According to DFT (PBE), a nanosheet of GeGaSbTe4 (remark: doubtful) has an E_vac − EF of 4.79 eV.
According to DFT (PBE), a (11-20)-oriented surface of FeNi (space group R-3m) (8.7 Å thick layer) has an E_vac − EF of 3.84 eV.
At the DFT-LDA level, the (0001) surface of hcp Zn (space group P63/mmc) (10.2 Å film) shows an E_vac − EF of 4.53 eV. Experimentally, the (0001) surface of Zn (P63/mmc) has a work function of 4.26 eV ((0001) face, photoelectric).
According to DFT (PBE), a (0001)-oriented surface of SnFe3 (space group P6_3/mmc) (8.5 Å thick layer) has an E_vac − EF of 4.52 eV.
According to DFT-LDA, a (110)-oriented surface of rock-salt ZrC (space group Fm-3m) (6.6 Å thick layer) has an E_vac − EF of 3.35 eV. As measured, ZrC (Fm-3m) has a work function of 3.9 eV.
According to DFT (PBEsol), a neutral Te-on-Bi antisite in a sheet of Bi2Sb2SeTe5 (20-atom cell) (remark: doubtful) has an E_vac − EF of 4.57 eV.
At the DFT (PBE) level, a (11-20)-oriented surface of MoHfN2 (space group P-6m2) (7.3 Å thick layer) shows an E_vac − EF of 3.02 eV.
At the DFT (PBEsol) level, a (110)-oriented film of Al2CoIr (approximately 8 Å thick, with Ti on the outermost Al sites) shows an E_vac − EF of 4.72 eV.
According to vdW-DF-C09, a (001)-oriented surface of Ga2Hf (space group I4_1/amd) (18.9 Å thick layer) has an E_vac − EF of 3.86 eV.
According to DFT-LDA, a (0001)-oriented surface of C40 TaSi2 (space group P6_422) (10.9 Å thick layer) has an E_vac − EF of 4.43 eV. Experiment gives TaSi2 (P6222) a work function of 4.71 eV (298 K).
At the DFT (PBEsol) level, a (111)-oriented surface of Cu3Au-type PtCu3 (8.5 Å thick layer) (remark: doubtful: the k-mesh, or the interpolation on it, may be too coarse) shows an E_vac − EF of 5.11 eV.
According to rev-vdW-DF2, a nanosheet of MoSeTe (space group P3m1) (number of layers: 4) (remark: doubtful) has an E_vac − EF of 4.38 eV.
At the DFT (PBE) level, a (11-20)-oriented surface of CoPdO2 delafossite (5.6 Å thick layer) shows an E_vac − EF of 4.53 eV. As measured, CoPdO2 (R-3m) has a work function of 7.8 eV (single crystal, (0001) face, scanning tunnelling microscopy).
At the DFT (PBE) level, a (11-20) film of NbN (about 8 Å thick, with Ta for the outermost Nb) shows an E_vac − EF of 4.16 eV.
According to DFT (PBE), the (110) surface of FeCoPd2 (space group Pmmm) (6.6 Å film) has an E_vac − EF of 4.84 eV.
According to DFT (PBE), a (110)-oriented surface of Cu2Ni (space group C2/m) (7.4 Å thick layer) has an E_vac − EF of 4.51 eV.
According to DFT-LDA, a nanosheet of NiPS3 (space group C2/m) (1-layer) (remark: not the ground state) has an E_vac − EF of 5.28 eV.
At the RPBE level, a (0001)-oriented surface of Sn (space group P6_3/mmc) (15.3-Å-thick slab passivated with hydrogen) shows an E_vac − EF of 4.34 eV.
According to DFT (PBEsol), a (110)-oriented film of PtFe (approximately 8 Å thick, with Co on the outermost Fe sites) has an E_vac − EF of 5.08 eV.
At the DFT (PBE) level, a (001)-oriented surface of TiTa2C3 (space group Immm) (9.4 Å thick layer) shows an E_vac − EF of 4.12 eV.
At the DFT (PBEsol) level, the (100) surface of Mg4PdZn (space group C2/m) (15.1 Å film) shows an E_vac − EF of 2.58 eV.
According to r²SCAN+D3(BJ)-ATM, tantalum replacing germanium (Ta(Ge)) (next to 2 S and 4 Se) in a sheet of GeSSe (1-in-16 replacement) has an E_vac − EF of 5.74 eV.
At the PW91 level, a (10-10)-oriented film of BiIn2Te3 (approx. thickness: 8 Å, orientation: {211} (parent cubic basis)) shows an E_vac − EF of 4.17 eV.
According to DFT (PBEsol), a (100)-oriented surface of CoIrSi2 (space group P2_1) (9.1 Å thick layer) has an E_vac − EF of 4.88 eV.